With GGA-PBE, we obtain for Hf3NbN4 (space group R-3m) (-2% (0001) biaxial strain) a mean atomic volume of 11.2 A^3/atom.
Calculations on cubic AlBiO3 with r2SCAN+rVV10 yield a mean atomic volume of 10.5 A^3/atom.
Calculations on TiSiO4 (space group P-3m1) with rigid-ion Morse (force field) yield a mean atomic volume of 20.0 A^3/atom.
Calculations on Bi2InGaO6 (space group P-6m2) with GGA-PBEsol yield a mean atomic volume of 14.4 A^3/atom.
With GGA-PBEsol, we obtain for Sb3Ga2P3As2 (space group R3m) a mean atomic volume of 26.6 A^3/atom.
As measured, MnNi2Sn (Fm-3m) has a volume of 13.91 Å³/atom (diffraction). With GGA-PBE, we obtain for Heusler MnNi2Sn (space group Fm-3m) a mean atomic volume of 13.9 A^3/atom.
Calculations on Ba2ZrSnO6 (space group P4/mmm) (+1% uniaxial strain along [110]) with rigid-ion Morse (force field) yield a mean atomic volume of 14.5 A^3/atom.
Calculations on TiPt2NiSi4 (space group Pm) ([010] axis strained uniaxially by -2%) with PET-OMat-S (machine-learned potential) yield a mean atomic volume of 14.6 A^3/atom.